Within revTPSS, SrPdCuGe2 [I-4m2] is found to have a volume of 18.5 Å³/atom.
Within PET-OMat-S (machine-learned potential), LiHSe [Cc] (-1.6% uniaxial strain along [001]) is found to have a volume of 18.5 Å³/atom.
KSeO2Cl [P21/m] was studied in PBEsol, where its volume equals 22.6 Å³/atom.
Within r2SCAN, SrPtCuZn [R3m] (+2.4% uniaxial strain along [1-100]) is found to have a volume of 21.6 Å³/atom.
Within LDA, Mo2N [Pmmn] is found to have a volume of 11.6 Å³/atom. When Mo2N (I41/amd) is measured, the volume is 11.76 Å³/atom (diffraction).
Within r2SCAN, Hf2AuCu [P4/mmm] is found to have a volume of 18.0 Å³/atom.
Within OFR2, Ga3AsSb2 [P-4m2] is found to have a volume of 26.1 Å³/atom.
PbSi5 [C2/m] was studied in PBEsol, where its volume equals 22.7 Å³/atom.
Within HISS, MgZn7Si4 [P-43m] is found to have a volume of 17.4 Å³/atom.
Ba3Lu2O7 [I4/mmm] was studied in r2SCAN, where its volume equals 16.7 Å³/atom.
Within PBE0, CaAl4O7 [C2/c] is found to have a volume of 12.4 Å³/atom. In experiments on it, the volume is 12.42 Å³/atom (295 K, diffraction).
WMoS3Se [P3m1] (+2.4% uniaxial strain along [0001]) was studied in r²SCAN+D3(BJ), where its volume equals 18.9 Å³/atom.
Within SG4, Ag2GaAlO4 [Pmma] is found to have a volume of 11.4 Å³/atom.
Within SevenNet-l3i5 (machine-learned potential), rhombohedral BaBiO3 is found to have a volume of 17.2 Å³/atom. In experiments on it, the volume is 16.58 Å³/atom (diffraction).
Au2ZnGeS4 [I-42m] was studied in LDA, where its volume equals 20.3 Å³/atom.
LaCd5 [P6/mmm] was studied in PET-OMat-S (machine-learned potential), where its volume equals 25.0 Å³/atom.